First-principles data

CoNi3Si4 [R3], (0001) plane strained biaxially by +2% / PBE / volume: 12 Å³/atom
Cs4BaBr6 [R-3c], +2.4% uniaxial strain along [11-20] / PBEsol / mean electron effective mass: 0.35 m_e
HfZrGe2O8 [C222], on the lattice of HfZrTi2O8 / r2SCAN / mean distance to the nearest neighbour: 1.945 Å / mean distance from the Ge site to its 6 nearest neighbours: 1.950 Å
K2NiF4-type La2NiO4 / PBE / density of states within about 0.2 eV of the Fermi level: 0.358 states/eV per atom / spin polarisation near the Fermi level: -73.25 % / largest spin moment on one atom: 0.922 μB; vs lab value: La2NiO4 (P42/ncm): ordered moment = 1.7 μB (for Ni, roughly)